Computed values

Calculations on tellurium disulfide (P2_12_12_1) with HSE06+D3(BJ) yield a theoretical direct gap Eg,dir of 1.599 eV.
With r2SCAN meta-GGA, we obtain for PdPbS2Te (C2/m) a theoretical direct gap Eg,dir of 0.694 eV.
With BLYP+D3, we obtain for C3H9ClSi (P2_1/m) (1.5 GPa) a theoretical direct gap Eg,dir of 6.382 eV.
With HSE06 hybrid DFT, we obtain for Hf3ZrO8 (Amm2) ((001) in-plane biaxial strain of +1%) a theoretical direct gap Eg,dir of 6.027 eV.
Calculations on GeH8 (I-4m2) (1 GPa) with GW (G₀W₀@HSE06) yield a theoretical direct gap Eg,dir of 10.45 eV.
With TM, we obtain for NaCuBrI (P3m1) a theoretical direct gap Eg,dir of 1.458 eV.
With r2SCAN meta-GGA, we obtain for Ga2TaPO8 (Cmmm) (6 GPa) a theoretical direct gap Eg,dir of 2.040 eV.
With SCAN, we obtain for InAl4P4Sb (R3m) ((0001) in-plane biaxial strain of +3%) a theoretical direct gap Eg,dir of 0.949 eV.
With HISS, we obtain for elemental bromine (C2/m) (2 GPa) a theoretical direct gap Eg,dir of 1.591 eV.
With B3PW91, we obtain for Ti3Pt2NiSi3 (P3m1) (uniaxially strained by +1% along [11-20]) a theoretical direct gap Eg,dir of 2.235 eV.
With r2SCAN+D3(BJ), we obtain for Hf3TiS4Se4 (P-3m1) ((0001) in-plane biaxial strain of +1%) a theoretical direct gap Eg,dir of 0.402 eV.
Calculations on C11H17NSe3 (P1) with r2SCAN+D4 (remark: doubtful: the cell isn't fully relaxed) yield a theoretical direct gap Eg,dir of 2.850 eV.
Calculations on C7H4Cl2Se (P2_1/m) with HSE06+D3(BJ) yield a theoretical direct gap Eg,dir of 1.867 eV.
With SCAN+rVV10, we obtain for CsAcSe2 (P6_3/mmc) a theoretical direct gap Eg,dir of 2.898 eV.
With HSE06 hybrid DFT, we obtain for Mg4Zn2S3Te3 (P3m1) (3 GPa) a theoretical direct gap Eg,dir of 2.409 eV and a mh* (harmonic average over directions) of 0.403 m0.
With HSE06 hybrid DFT, we obtain for Ga4AlInN6 (Cmmm) (+1.6% uniaxial strain along [001], other dimensions held) a theoretical direct gap Eg,dir of 2.624 eV, a strain-induced change in total energy of 2.652 meV atom⁻¹ and a uniaxial stress (tension positive) of 5.267 GPa.
With r2SCAN meta-GGA, we obtain for MgZrS2 (P6_3/mmc) a theoretical direct gap Eg,dir of 1.231 eV.
In experiments on BiInS3 (Pnma), the band gap is 1.3 eV (film, 500 nm, optical absorption). Calculations on BiInS3 (Cmc2_1) with TASK yield a theoretical direct gap Eg,dir of 2.667 eV.
Calculations on yttrium orthoscandate (Pnma) (uniaxially strained by -3% along [001]) with DFT-LDA yield a theoretical direct gap Eg,dir of 4.469 eV.
With HSE06 hybrid DFT, we obtain for AgAuGa2Se4 (I-4) a theoretical direct gap Eg,dir of 0.811 eV.
With DFT (PBEsol), we obtain for Rb2ZrBr6 (Fm-3m) a theoretical direct gap Eg,dir of 2.640 eV.
With DSH, we obtain for ZnSiPSb (Cc) (fixed ZnSiPAs cell) a theoretical direct gap Eg,dir of 1.022 eV.
With LC-ωPBE, we obtain for Sn2BiNbO6 (R3) (uniaxially strained by +3% along [11-20]) a theoretical direct gap Eg,dir of 7.937 eV.
Calculations on cubic ScPb2TaO6 (6 GPa) with HSE06 hybrid DFT yield a theoretical direct gap Eg,dir of 3.664 eV and a mh* (harmonic average over directions) of 0.444 m0.
Calculations on LaAlB2O6 (R-3) with HSE06 hybrid DFT yield a theoretical direct gap Eg,dir of 7.287 eV.
With r2SCAN+D3(BJ), we obtain for GeAsSe (Pnna) a theoretical direct gap Eg,dir of 1.944 eV.
With r2SCAN50, we obtain for NaCaAs (F-43m) (fixed NaCaP cell) a theoretical direct gap Eg,dir of 4.812 eV and a median energy of optical excitations of 7.244 eV.
Calculations on LiTiRhSn (F-43m) with DFT-LDA yield a theoretical direct gap Eg,dir of 1.500 eV.
Calculations on C8H4N2Se2 (P21/c) (on the lattice of C8H4N2S2) with evGW0@PBEsol yield a theoretical direct gap Eg,dir of 4.811 eV.
Calculations on C28H32ZnO9 (C2) (fixed C28H32CdO9 cell) with HSE06+D3 yield a theoretical direct gap Eg,dir of 3.780 eV.
With DFT (PBEsol), we obtain for Cd6S4SeTe (Cm) a theoretical direct gap Eg,dir of 0.272 eV.
In experiments on C26H16 (P-1), the optical gap is 1.4 eV (lowest singlet exciton). With r2SCAN meta-GGA, we obtain for C26H16 (P-1) (remark: doubtful: the gap is so narrow that the bands may be crossed or inverted) a theoretical direct gap Eg,dir of 0.151 eV.